DFT results

| Formula | Symmetry | Case | Functional | Remark | Result | experiment |
|---|---|---|---|---|---|---|
| BaO₈Te₃ | P4₂/m | - | r²SCAN | - | electronic part of the relative permittivity at the r²SCAN level 4.75 | - |
| YAl7N8 | Cm | - | HSE06 | - | E_form -1.40 eV atom⁻¹ | - |
| Ge₄SeTe₃ | R3m | - | HSEsol | without LO-TO splitting | top zone-centre optical mode 177 1/cm | - |
| anhydrous calcium sulfate | P6₂22 | - | r²SCAN+rVV10 | - | E_form -2.42 eV atom⁻¹ | formation enthalpy -339.21 kcal/mol (soluble, β) |
| AsS₂Sb₂ | C2/m | - | r²SCAN | - | theoretical density 4.98 g/cm^3; E_compound − E_competing phases -5 meV atom⁻¹; E_coh 2.98 eV atom⁻¹ | density 5.21 g/cm³ (pääkkönenite, calculated from X-ray cell) |
| spinel ZnIn2O4 | Fd-3m | temperature: 300 | HSE06 | - | HSE06 lattice thermal conductivity κ_lat in the c direction at 300 K from the phonon Boltzmann equation 17.09 W m⁻¹ K⁻¹ | - |
| AgBiPd₃ | P2₁/m | (211̄) face | r²SCAN+rVV10 | - | γ_surf 1.28 J/m² | - |
| Ba(SCN)Cl | P21/m | - | r²SCANh | - | magnetization M 0.00 Bohr magnetons per atom | - |
| BiSbTeSe2 | R3m | - | r²SCAN+rVV10 | - | incompressibility 34 GPa | BiSbTeSe2 (alloy, R-3m): bulk modulus 46.5 GPa (high-pressure X-ray diffraction) |
| As₂K₂Si | Ibam | - | HSE06 | - | computed E_g (direct) 2.09 eV | - |
| BiCa₃O₆ | R3̄ | - | r²SCAN | - | theoretical density 4.66 g/cm^3; E_compound − E_competing phases 86 meV atom⁻¹; E_coh 4.81 eV atom⁻¹; DOS(E_F) 0.67 per eV per atom | - |
| As₃Hf₂Si | P4̄m2 | - | Eliashberg theory (on r²SCAN's linear response, with PBEsol's spin-orbit correction) | - | electronic heat capacity coefficient calculated with r2SCAN, after any correction for spin-orbit interaction 5.15 mJ/(mol K²); anisotropic Eliashberg T_c (r2SCAN, with any spin-orbit correction) 0.4 K; electron-phonon coupling constant λ 0.415; T_c from the isotropic Eliashberg equations using r2SCAN with any SOC correction applied 0.3 K; intrinsic London penetration depth from r²SCAN, with any correction for spin-orbit coupling 63 nm; ξ_clean (r²SCAN, incl. spin-orbit coupling correction, if any) 1796 nm | - |
| MoRuV₂ | Fm3̄m | - | r²SCAN | - | theoretical density 9.02 g/cm^3; E_compound − E_competing phases -25 meV atom⁻¹; E_coh 5.63 eV atom⁻¹; DOS(E_F) 0.34 per eV per atom | - |
| Cl₈MgNa₆ | Fm3̄m | - | r²SCAN | - | highest principal lattice thermal conductivity (LTC) at 300 K from an r2SCAN phonon BTE calculation 1.62 W m⁻¹ K⁻¹; κ_L(isotopically pure)/κ_L(natural) − 1 (r2SCAN, 300 K) 0.57 % | - |
| AlIn₂P₃ | Cc | - | an optimally tuned hybrid (PBE-based) | - | tuned fraction of short-range exact exchange 25.6 %; spread of the Wannier function used for tuning 3.28 Å² | - |
| Al₂O₁₁Te₄ | P2₁/c | - | HSE06 | - | computed E_g (direct) 4.17 eV; computed electronic band gap E_g with SOC included 4.01 eV; theoretical density 5.02 g/cm^3; E_compound − E_competing phases 0 meV atom⁻¹ | - |
| Pr2Ni | C2/m | (20-1) surface | r²SCAN | - | work function 3.10 eV | - |
| AuSSb | Pca2₁ | - | strained cells' stresses (r²SCAN+D4) | - | P-wave modulus (AMSET input) 54 GPa | - |
| As₂PSr | C2/m | - | r²SCAN | - | shear modulus G 22 GPa; E-modulus 58 GPa | - |
| LaNi2Al3 | P6/mmm | spin-orbit: if heavy | isotropic Eliashberg theory in r²SCAN | - | T_c from the isotropic Eliashberg equations using r2SCAN with any SOC correction applied 2.0 K | - |
| Ga₂InTe₃ | C2/m | - | HSE06 | - | computed E_g (direct) 1.80 eV | - |
| Ca₂PrZn | I4/mmm | (114) face | r²SCAN+rVV10 | perhaps lowered by a distortion | γ_surf 0.84 J/m² | - |
| Y3GaO6 | Cmc21 | temperature: 300 | HSE06 | - | HSE06 lattice thermal conductivity κ_lat in the c direction at 300 K from the phonon Boltzmann equation 6.22 W m⁻¹ K⁻¹ | - |
| BiO₈Sr₆ | Fm3̄m | - | r²SCAN | the magnetic order is undecided | highest magnetic moment on any atom 0.08 μ_B; spontaneous magnetization 0.03 T; absolute DOS spin polarization at E_F 49 % | - |